Simulation summary

Experimentally, Li2O (Fm-3m) has a Young's modulus of 140 GPa (ceramic), a C11 of 216 GPa, a C12 of 21.5 GPa (300 K, inelastic neutron scattering) and a C44 of 67 GPa. DFT-PBE predicts that lithium oxide (Li₂O) [Fm-3m, #225] has a VRH shear modulus G of 68.32 GPa, an aggregate Young's modulus Y (VRH) of 159.8 GPa, an elastic stiffness coefficient c11 of 203.1 GPa, an elastic stiffness coefficient c12 of 19.31 GPa and an elastic stiffness coefficient c44 of 55.94 GPa. GFN1-xTB (tight binding) gives NbMoSe4 [P-6m2] a mean atomic volume of 18.8 Å^3/atom. DFT (LDA) gives Ba₂RuNbO₆ [P4/mmm, #123] (+1.5% biaxial strain in the (110) plane) a mean atomic volume of 13.0 Å^3/atom. In experiments on unstrained Zr3O (R-3c), the volume is 17.83 Å³/atom (diffraction). MACE-MPA-0 (machine-learned potential) gives Zr3O [P6322] (+1% biaxial strain in the (10-10) plane) a mean atomic volume of 18.5 Å^3/atom. SCAN gives BeS₂ [Cccm, #66] (+4.5% biaxial strain in the (001) plane, other dimensions held) a calculated minimum direct band gap of 1.277 eV. DFT (LDA) predicts that Zn₃HgS₂Se₂ [Cm, #8] has a calculated energy gap of 0.48 eV. PBE+rVV10L predicts that Ba₂SrHfTi₂O₉ [Cmmm, #65] (remark: doubtful: it includes the strain energy of another functional's geometry) has a heat of formation of -3.30 eV per atom. DFT-PBE predicts that K₄PtPdF₁₂ [R-3m, #166] has an electron effective mass m* of 3.89 mₑ. DFT-r2SCAN predicts that CdCo2O3 [P21/m] has a magnetization M of 0.00 μB per atom. DFT-PBEsol gives CdGe₂Te₃ [P-3m1, #164] (remark: doubtful) an electronic DOS in a window of about ±0.2 eV centered on the Fermi energy of 0.117 states/eV per atom. Experimentally, unstrained TiO2 (phase not stated) has a band gap of 3.1 eV (approximate). GLLB-SC predicts that titanium dioxide (TiO₂) [P4₂/mnm, #136] (on the lattice of SnO2) has a calculated energy gap of 3.22 eV. PBE+D3(BJ) gives ZrSSe [P3m1, #156] a unit-cell edge length a of 3.686 Å, a lattice constant c of 5.887 Å, a ρ of 4.850 g/cm^3 and a mean nearest-neighbor separation of 2.598 Å. optB88-vdW gives NbCd [Pmma, #51] (+1% biaxial strain in the (001) plane) an electronic DOS in a window of about ±0.2 eV centered on the Fermi energy of 0.850 states/eV per atom and an average electron speed at the Fermi level of 3.573 10⁵ m/s. rev-vdW-DF2 gives Al₂NP [P-6m2, #187] a hole effective mass (harmonic mean over directions) of 1.319 mₑ. DFT-r2SCAN gives Zn2GeSiN4 [P21] (+4.5% shear strain between [001] and [010]) an electron effective mass m* of 0.27 mₑ. DFT (LDA) predicts that VSn₂NbSe₈ [P2/m, #10] has a magnetization M of 0.13 μB per atom. Experiment gives SiO2 (P6222) a volume of 13.23 Å³/atom (diffraction). CHGNet 0.3.0 (machine-learned potential) predicts that SiO2 [P6222] has a mean atomic volume of 14.1 Å^3/atom. PBE+D3(BJ) predicts that ordered W₀.₂₅Mo₀.₇₅S₂ [Pmm2, #25] has a heat of formation of -0.99 eV per atom. PET-OMat-S (machine-learned potential) predicts that MnPtGe [P63/mmc] has a K_0 of 108 GPa. In the lab, unstrained Al2S3 (P61) shows a band gap of 4.1 eV. B3LYP predicts that Al2S3 [R-3] (on the lattice of Cr2S3) has a calculated minimum direct band gap of 3.655 eV. EAM (force field) gives FePtNi [I4mm, #107] a VRH shear modulus G of 67.28 GPa, an aggregate Young's modulus Y (VRH) of 183.8 GPa, an elastic stiffness coefficient c11 of 254.9 GPa, an elastic stiffness coefficient c12 of 211.5 GPa, an elastic stiffness coefficient c13 of 208.5 GPa and an elastic stiffness coefficient c33 of 290.4 GPa. DFT-PBEsol gives ordered Hf₀.₂₅Zr₀.₇₅O₂ [P-42m, #111] (+2% biaxial strain in the (001) plane) a static dielectric constant of 178.0. DFT-PBE predicts that ordered Sn₀.₅Ge₀.₂₅Si₀.₂₅ [Pmm2, #25] (-2% biaxial strain in the (001) plane) (remark: doubtful) has an electronic DOS in a window of about ±0.2 eV centered on the Fermi energy of 0.064 states/eV per atom. In experiments on unstrained GaP (cubic, F-43m), the band gap is 2.26 eV (300 K). GW (G0W0@PBE) predicts that GaP [F-43m] (on the lattice of GaAs) has a calculated energy gap of 1.53 eV.